## Y5Ge2O12 in C2/m
DFT (PBEsol) results
D(E) averaged from about 0.4 eV below to about 0.4 eV above E$_{F}$: 0.649 states/eV per atom
modulus of rigidity (Hill average): 72.40 GPa
isotropic Young's modulus in the Voigt–Reuss–Hill (VRH) scheme: 189.6 GPa
Poisson's ratio (Voigt–Reuss–Hill average): 0.309
longitudinal wave speed c$_{L}$ in a polycrystal: 6.934 km/s
transverse sound velocity v$_{t}$ of the polycrystalline aggregate: 3.646 km/s

## Ga$_{2}$BNAs$_{2}$ in Cm
r2SCAN+D3(BJ)-ATM results
D(E) averaged from about 0.4 eV below to about 0.4 eV above E$_{F}$: 0.076 states/eV per atom

## ordered Mo$_{2.5}$W$_{0.5}$Pt in C2/m
r2SCAN+SOC results
D(E) averaged from about 0.4 eV below to about 0.4 eV above E$_{F}$: 0.788 states/eV per atom

## TaNbTiSnS8 in P-1
rVV10 results
D(E) averaged from about 0.4 eV below to about 0.4 eV above E$_{F}$: 0.421 states/eV per atom
modulus of rigidity (Hill average): 24.91 GPa
isotropic Young's modulus in the Voigt–Reuss–Hill (VRH) scheme: 61.07 GPa
highest Gamma-point phonon wavenumber of the calculated cell: 334.2 cm⁻¹
Poisson's ratio (Voigt–Reuss–Hill average): 0.226

## W8AlC3 in P422
DFT (PBEsol) results
D(E) averaged from about 0.4 eV below to about 0.4 eV above E$_{F}$: 0.509 states/eV per atom
modulus of rigidity (Hill average): 103.7 GPa
isotropic Young's modulus in the Voigt–Reuss–Hill (VRH) scheme: 280.5 GPa
highest Gamma-point phonon wavenumber of the calculated cell: 662.2 cm⁻¹
Poisson's ratio (Voigt–Reuss–Hill average): 0.352
longitudinal wave speed c$_{L}$ in a polycrystal: 5.185 km/s

## SrGaSi in P-6m2
r2SCAN meta-GGA results
D(E) averaged from about 0.4 eV below to about 0.4 eV above E$_{F}$: 0.330 states/eV per atom

## La$_{5}$YAu$_{4}$Ga$_{2}$ in I4mm
r2SCAN meta-GGA results
remark: doubtful: the average over energy may be far from the value at the Fermi level itself, and can even change the other way
D(E) averaged from about 0.4 eV below to about 0.4 eV above E$_{F}$: 0.775 states/eV per atom

## SnMo$_{3}$S$_{2}$Se$_{6}$ in P3m1
r2SCAN+rVV10 results
D(E) averaged from about 0.4 eV below to about 0.4 eV above E$_{F}$: 0.168 states/eV per atom

## Lu$_{6}$In$_{3}$PN$_{2}$ in C2/m
DFT (PBEsol) results
D(E) averaged from about 0.4 eV below to about 0.4 eV above E$_{F}$: 0.405 states/eV per atom
modulus of rigidity (Hill average): 52.96 GPa
isotropic Young's modulus in the Voigt–Reuss–Hill (VRH) scheme: 132.3 GPa
Poisson's ratio (Voigt–Reuss–Hill average): 0.249
longitudinal wave speed c$_{L}$ in a polycrystal: 3.996 km/s
transverse sound velocity v$_{t}$ of the polycrystalline aggregate: 2.311 km/s

## chromium metal (Cr) in Im-3m
DFT (PBEsol) results
D(E) averaged from about 0.4 eV below to about 0.4 eV above E$_{F}$: 0.764 states/eV per atom
modulus of rigidity (Hill average): 135.8 GPa
isotropic Young's modulus in the Voigt–Reuss–Hill (VRH) scheme: 351.5 GPa
elastic tensor component C$_{11}$: 548.8 GPa
elastic tensor component C$_{12}$: 153.4 GPa
elastic tensor component C$_{44}$: 105.2 GPa
expt.: shear modulus 117 GPa (bcc), Young's modulus 279 GPa (293 K), C11 350 GPa (single crystal, 300 K), C12 67 GPa (bcc), C44 99 GPa (bcc, 298 K)

## LaY$_{3}$Rh$_{4}$ in Cm
N12 results
D(E) averaged from about 0.4 eV below to about 0.4 eV above E$_{F}$: 0.501 states/eV per atom
excess enthalpy over a mechanical mixture of Cmcm LaRh and Cmcm YRh: 4.365 meV/atom

## PtTe2 in P-3m1
r2SCAN meta-GGA results
D(E) averaged from about 0.4 eV below to about 0.4 eV above E$_{F}$: 0.365 states/eV per atom
modulus of rigidity (Hill average): 26.58 GPa
isotropic Young's modulus in the Voigt–Reuss–Hill (VRH) scheme: 65.48 GPa
elastic tensor component C$_{11}$: 151.5 GPa
elastic tensor component C$_{12}$: 49.69 GPa
elastic tensor component C$_{13}$: 23.69 GPa

## ScAgGa in Imm2
DFT (PBEsol) results
D(E) averaged from about 0.4 eV below to about 0.4 eV above E$_{F}$: 0.590 states/eV per atom
modulus of rigidity (Hill average): 48.39 GPa
isotropic Young's modulus in the Voigt–Reuss–Hill (VRH) scheme: 124.2 GPa
Drude plasma energy ħω_p averaged over directions: 3.764 eV
directionally averaged resistivity–mean free path product: 16.61 10⁻¹⁶ Ω m²
Poisson's ratio (Voigt–Reuss–Hill average): 0.283

## CaHfZrIr$_{2}$ in I-4m2
HSE12s results
D(E) averaged from about 0.4 eV below to about 0.4 eV above E$_{F}$: 0.539 states/eV per atom
excess enthalpy over a mechanical mixture of I4/mmm CaHf$_{2}$Ir$_{2}$ and I4/mmm CaZr$_{2}$Ir$_{2}$: 0.571 meV/atom

## GaZrN2 in C2/m
DFT (PBEsol) results
D(E) averaged from about 0.4 eV below to about 0.4 eV above E$_{F}$: 0.246 states/eV per atom

## Sc3Cu2In in P4/mmm
r2SCAN meta-GGA results
D(E) averaged from about 0.4 eV below to about 0.4 eV above E$_{F}$: 0.732 states/eV per atom
highest Gamma-point phonon wavenumber of the calculated cell: 241.9 cm⁻¹

## MoPbO$_{2}$ in C2/m
DFT-LDA results
remark: doubtful: the run may have ended in a false, metastable or unconverged electronic or spin state
D(E) averaged from about 0.4 eV below to about 0.4 eV above E$_{F}$: 0.975 states/eV per atom
largest local spin magnetic moment μ$_{spin}$: 0.000 μB

## Ni$_{2}$Pt in P-3m1
optB86b-vdW results
D(E) averaged from about 0.4 eV below to about 0.4 eV above E$_{F}$: 1.490 states/eV per atom
spin polarization near the Fermi level: -58.42 %
largest local spin magnetic moment μ$_{spin}$: 0.717 μB

## Co$_{3}$Ni in Pm-3m
HSEsol results
D(E) averaged from about 0.4 eV below to about 0.4 eV above E$_{F}$: 0.427 states/eV per atom
spin polarization near the Fermi level: -51.20 %
largest local spin magnetic moment μ$_{spin}$: 2.031 μB

## ordered Sn$_{1.5}$Ge$_{0.5}$C in I-4m2
DFT (PBEsol) results
D(E) averaged from about 0.4 eV below to about 0.4 eV above E$_{F}$: 0.144 states/eV per atom
highest Gamma-point phonon wavenumber of the calculated cell: 548.4 cm⁻¹

## Hf2ZrNb6Mo3 in Cmmm
r2SCAN meta-GGA results
D(E) averaged from about 0.4 eV below to about 0.4 eV above E$_{F}$: 1.118 states/eV per atom
modulus of rigidity (Hill average): 41.00 GPa
isotropic Young's modulus in the Voigt–Reuss–Hill (VRH) scheme: 113.3 GPa
highest Gamma-point phonon wavenumber of the calculated cell: 225.4 cm⁻¹
excess enthalpy over a mechanical mixture of P4/mmm HfNb$_{2}$Mo and P4/mmm ZrNb$_{2}$Mo: 0.753 meV/atom
Poisson's ratio (Voigt–Reuss–Hill average): 0.382

## LaCo$_{3}$B$_{2}$ in P6/mmm
LDA+U results
D(E) averaged from about 0.4 eV below to about 0.4 eV above E$_{F}$: 0.596 states/eV per atom

## La6AlInC2 in Fm-3m
r2SCAN meta-GGA results
D(E) averaged from about 0.4 eV below to about 0.4 eV above E$_{F}$: 0.659 states/eV per atom
highest Gamma-point phonon wavenumber of the calculated cell: 390.2 cm⁻¹

## SrZnIn in C2/m
BEEF-vdW results
D(E) averaged from about 0.4 eV below to about 0.4 eV above E$_{F}$: 0.538 states/eV per atom